[optB88-vdW] NbTaS3Se (P3m1), Va(Se)^0, 24-site supercell, all Δμ = 0 relative to the elemental phases (remark: doubtful: it includes the strain energy of another functional's geometry): defect formation energy = 1.98 eV
[DFT-LDA] BPS4 (I222), neutral B vacancy, under +2.4% of biaxial strain in the (001) plane, 36-atom cell, from the pure elements (remark: doubtful: it includes the strain energy of another functional's geometry): defect formation energy = 3.88 eV
[r2SCAN meta-GGA] Ga6Te4SeS, sheet: formation energy from the elements = -0.50 eV/atom
[PBE0@PBE] AlN (F-43m): theoretical lowest direct bandgap = 5.951 eV; vs experiment: AlN (F-43m): smallest direct gap = 5.93 eV (film, spectroscopic ellipsometry)
[AM05] TiMoAl4 (Amm2), neutral Ti vacancy, under -1% of biaxial strain in the (010) plane (on the ordered crystal's own axes), 36-atom cell, from the pure elements (remark: doubtful: it includes the strain energy of another functional's geometry): defect formation energy = 2.02 eV
[PET-OMAD-S (machine-learned potential)] W2GeSi3 (Amm2): Hill shear modulus = 161.4 GPa, VRH-averaged elastic modulus E = 384.8 GPa
[GW (G₀W₀@PBEsol)] Al2InScO6 (R3): theoretical energy band gap = 5.27 eV
[revPBE] WHfTi2O8 (P2): DOS within ~0.4 eV of EF = 0.438 states/eV per atom, degree of spin polarisation around EF = 56.62 %, maximum site-projected spin moment = 0.390 μB
[rSCAN] Al6InP5As2 (Imm2) (remark: doubtful: it includes the strain energy of another functional's geometry): formation energy from the elements = -0.67 eV/atom
[GFN1-xTB (tight binding)] Pt4SSe6Te (P3m1), Bi(Se) (site 3 of 6), 1 out of 24: DOS within ~0.4 eV of EF = 0.364 states/eV per atom
[DFT (PBE)] SnZnCa2 (Amm2): theoretical energy band gap = 0.00 eV
[r²SCAN+rVV10] TiS2 (P-3m1): cell volume per atom = 19.3 Å^3/atom; vs experiment: volume = 18.96 Å³/atom (diffraction)
[DFT (PBEsol)] TaNbN2 (P321): cell volume per atom = 11.2 Å^3/atom
[AM05] (10-10) α-BeO surface, 4.7 Å thick (remark: doubtful: it includes the strain energy of another functional's geometry): specific surface energy = 1.91 J/m²
[DFT (PBEsol)] NbSiC2 (R3m): a = 3.185 Å, length of lattice vector c = 16.59 Å, density = 4.957 g/cm³, mean nearest-neighbor separation = 1.954 Å, closest atom–atom distance = 1.915 Å
[PBE0@PBE] hexagonal Li3Sb (P63/mmc), (0001) surface, 16.7 Å film: electron affinity χ = 1.95 eV; vs experiment: Li3Sb (hexagonal, P63/mmc): electron affinity = 2.9 eV (n-type photocathode)
[EAM (force field)] Fe5Co2Ni3 (P2/m) (remark: without LO-TO splitting): top zone-centre optical mode = 297 cm⁻¹
[MACE-MPA-0 (machine-learned potential)] HZn2AsO5 (P-1): cell volume per atom = 12.3 Å^3/atom; vs experiment: volume = 11.64 Å³/atom (diffraction)
[DFT-LDA] (11-20) TaNaO3 surface (R3c), 11.0 Å thick (remark: doubtful: it includes the strain energy of another functional's geometry): specific surface energy = 1.38 J/m²
[PBE+D3(BJ)] ZrHf2S4Se2 (Cm): bulk modulus = 38 GPa
[EAM (force field)] L11 PtCu (R-3m), (10-10) surface, 4.7 Å film: specific surface energy = 2.59 J/m²
[DFT (PBEsol)] SnGeSTe (R3m), (11-20) surface, 8.2 Å film: ionisation energy = 4.71 eV
[DFT (PBE)] (0 1 0) Nb3TaAsP3 surface (Cm), 6.7 Å thick: mean nearest-neighbor separation = 2.472 Å, z_max − z_min of the slab's atomic positions = 5.478 Å, closest atom–atom distance = 2.392 Å
[r2SCAN meta-GGA] rhombohedral GeSe (R3m), sheet, 2 layers: theoretical energy band gap = 1.22 eV; vs experiment: GeSe (Pnma): band gap = 1.26 eV (nanostructure, 4 layers, diffuse reflectance)
[r2SCAN meta-GGA] stishovite (SiO2) (P42/mnm), (100) surface, 10.5 Å film: mean nearest-neighbor separation = 1.735 Å, z_max − z_min of the slab's atomic positions = 10.15 Å, closest atom–atom distance = 1.683 Å
[DFT (PBE)] Sc3InN4 (C2/m): static dielectric constant = 50.0
[PET-OMat-S+D3(BJ) (machine-learned potential)] BiSbSeS2 (R3m): Hill shear modulus = 18.45 GPa, VRH-averaged elastic modulus E = 46.99 GPa, single-crystal elastic constant C11 = 81.65 GPa, single-crystal elastic constant C12 = 28.08 GPa, single-crystal elastic constant C13 = 23.29 GPa, single-crystal elastic constant C33 = 32.95 GPa
[DFT (PBEsol)] Zr2NiPtGe2 (P-4m2): conduction-band effective mass = 0.65 m0
[r2SCAN meta-GGA] Nb2Al2Sr3BaO12 (I4mm): density = 5.639 g/cm³, mean nearest-neighbor separation = 2.094 Å, a = 5.590 Å, length of lattice vector c = 15.68 Å, average distance between Sr and its 12 nearest neighbours = 2.788 Å, average distance between Ba and its 12 nearest neighbours = 2.813 Å
[PET-OMAD-S+D3(BJ) (machine-learned potential)] Ga3In5Te2Se2S4 (P3m1): bulk modulus = 37 GPa
[PBE+D3(BJ)] Bi2Sc2As3I3 (C2/m), two-dimensional (2D) nanosheet, 1L: DOS within ~0.2 eV of EF = 0.134 states/eV per atom
[DFT (PBE)] GeSi2N4 (Pm), C(N) (site 5 of 8), 1 out of 16: theoretical max. energy gap near EF = 2.426 eV, theoretical energy gap between occupied and unoccupied states = 0.592 eV